compound  symmetry  system  method  result  lab value
monoclinic C₁₂H₆Se₆  C2/c, #15  at 4 GPa  r2SCAN+D3(BJ)  volume 12 Å³/atom  C12H6Se6 (C2/c) at ambient pressure: volume 16.01 Å³/atom (295 K, diffraction)
tetragonal CuMgSTe  P4/mmm, #123  -  rVV10+SOC  density of electronic states g(E) within roughly 0.2 eV on either side of the Fermi level 0.428 states/eV per atom  -
orthorhombic Au₂Cs₄AsP  Amm2, #38  -0.8% uniaxial strain along [100]  PBEsol  m_h* (harmonic average over directions) 0.767 m0; strain energy E_s 0.103 meV atom⁻¹; uniaxial stress σ (positive in tension) -0.107 GPa  -
InAl3BAs5  R3m  -  HSE06  computed direct band gap 0.296 eV  -
monoclinic Cu₅NiRh₂  C2/m, #12  -  PBEsol  calculated density 10.04 g cm⁻³; average nearest-neighbor distance ⟨d_NN⟩ 2.505 Å; cell length a 5.297 Å; b lattice parameter 8.539 Å; c-axis lattice parameter 5.011 Å; conventional unit cell angle β 121.8 deg  -
monoclinic TaPtSe₄  C2/m, #12  -  MS-PBEl  density of electronic states g(E) within roughly 0.2 eV on either side of the Fermi level 0.510 states/eV per atom  -
Fe2Co3PtNi2  Pmm2  -  OFR2  computed E_gap 0.0 eV  -
cubic plumbous oxide  Fm3̄m, #225  -  LDA  incompressibility 108 GPa  PbO (massicot, Pbcm): bulk modulus 22.7 GPa (single crystal, isothermal, single-crystal XRD compression)